Calculated properties

crystal  space group  system  experiment  functional  remark  result
Zr4CN3  Cmmm  -  -  HSE06  -  density of states within about 0.2 eV of the Fermi energy 0.237 states/eV per atom
O2 S1  P212121  -  -  rVV10  -  calculated lowest direct bandgap 2.791 eV
TiRh2Zn  Fm-3m  -  -  LDA  -  density of states within about 0.2 eV of the Fermi energy 0.168 states/eV per atom; avg. Fermi velocity vF 4.422 10⁵ m/s
CrCo3  Pm-3m  on the lattice of CrPd3  -  HSE06  -  density of states within about 0.4 eV of the Fermi energy 0.384 states/eV per atom; spin polarization near EF -40.83 %; maximum local spin moment 4.098 Bohr magnetons
Br1 Te1 Tl3  C2/m  (100) biaxial strain, ε = -3%  -  PBEsol  -  average volume per atom 33.9 Å³ per atom
Ca1 Ga3 La2  P4/mmm  -  -  r2SCAN  -  average volume per atom 26.0 Å³ per atom
Mg1 O4 Zn3  I-42m  uniaxial strain ε = +0.5% along [100]  -  r2SCAN  -  strain energy 0.049 meV/atom; stress along the uniaxial loading direction (positive for tension) 0.298 GPa
K1 Li1 Sb1 Tl1  R3m  -  -  PBEsol  -  elastic stiffness c33 19.95 GPa; elastic stiffness c44 7.27 GPa; isotropic Poisson ratio (VRH) 0.284; speed of sound (longitudinal, polycrystalline) 2.463 km s⁻¹; polycrystalline shear wave velocity 1.354 km s⁻¹; θD from the mean sound velocity 142.4 K
ZrPtGe  F-43m  at 6 GPa  -  HSE06  -  calculated lowest direct bandgap 2.541 eV
S2 Se1 Te1 Zn4  I-4  -  -  LDA  without LO-TO splitting  highest Γ-point phonon frequency 321 cm⁻¹
chalcopyrite CdSiAs2  I-42d  shear strain of +3% between the [110] and [001] directions  -  PBEsol+D3  -  strain energy 2.982 meV/atom; τ 1.378 GPa
Ba2 O6 Pt1 Ti1  Fm-3m  -  -  LDA  -  calculated energy band gap 0.88 eV
tetradymite (Bi2Te2S)  R-3m  -  band gap = 0.22 eV (polycrystal, from the Seebeck coefficient against temperature)  DD-r2SCANH+SOC  -  calculated energy band gap 0.25 eV
Ba1 S3 Sr2  P-3m1  -  -  HSE06  -  calculated energy band gap 3.25 eV
Ca3SbBrCl2  P4/mmm  -  -  PBEsol  without LO-TO splitting  highest Γ-point phonon frequency 266 cm⁻¹
Al4 Ga1 In1 N3 P3  Cm  under uniaxial strain of +3% in the [100] direction, other dimensions fixed  -  r2SCAN  -  calculated energy band gap 0.36 eV
KPN2  Fd-3m  -  -  r2SCAN  doubtful  harmonic mean of the directional hole effective masses 0.706 mₑ
V3Pd  Cmmm  -  V3Pd (A15, Pm-3n): band gap = 0 eV (a metal, no gap)  PBEsol+DMFT  -  calculated energy band gap 0.00 eV
Ti2CrN  R-3m  -  -  r2SCAN  -  average volume per atom 12.7 Å³ per atom
TaPdSi  P-62m  -  -  r2SCAN+rVV10  -  average volume per atom 14.9 Å³ per atom
Sr4Zn  Pm-3m  -  -  MS2  doubtful  density of states within about 0.2 eV of the Fermi energy 1.599 states/eV per atom
Br2 Cl2 Li2 Zn1  Cmm2  -  -  PET-OMAD-S+D3(BJ) (machine-learned potential)  -  heat of formation -1.53 eV/atom
Sn2S2SeTe  P3m1  -  -  HSE06+D3(BJ)  -  calculated energy band gap 0.00 eV
Cd1 Cu2 S1 Sn1 Te3  Cm  -  -  r2SCAN  -  heat of formation -0.32 eV/atom